Simulation summary

crystal, symmetry, functional, remark, result, observed
BaFe₂S₄(023), "Cccm, orthorhombic", r²SCAN, may be polar, surface energy 0.41 J/m2, -
HfCrSn₂, "Immm, orthorhombic", r²SCAN, -, volume 20.5 Å³/atom, -
ZrF₄, "Cmme, orthorhombic", r2SCAN+rVV10, -, volume 12.5 Å³/atom, "ZrF4 (P42/m): volume = 12.04 Å³/atom (293 K, diffraction)"
CaCdSe₂, "R3̄m, rhombohedral", r²SCAN, -, net moment 0.00 μB/atom, -
Gd₂Mg₂O₅, "R3̄m, rhombohedral", r²SCAN, -, largest atomic moment 6.80 μB; magnetisation 0.00 T; lead of parallel spins over the best other order -5 meV per magnetic atom, -
NiSi₂S₅, "P6₃/mmc, hexagonal", r2SCAN+rVV10, -, volume 19.1 Å³/atom, -
AgV2O5, C2, r2SCAN+U, -, density 4.33 g/cm³; energy above competing phases 89 meV/atom, -
Ba₃Mn₄Zn₄As₄Te₅, "P4̄m2, tetragonal", r²SCAN, -, bulk modulus 48 GPa, -
NbMn₂AlC₂, "P6₃/mmc, hexagonal", GGA-PBEsol, -, density 6.36 g/cm³; energy above competing phases 27 meV/atom; states at Fermi level 0.50 per eV per atom, -
Cu₃GaO₆, "P2₁/c, monoclinic", r²SCAN, -, volume 11.2 Å³/atom, -
TlVF₃, "P6₃mc, hexagonal", r²SCAN, -, net moment 0.00 μB/atom, -
HfMoCo₄Zn₂, "P4/mmm, tetragonal", r²SCAN, -, calculated band gap 0.00 eV, -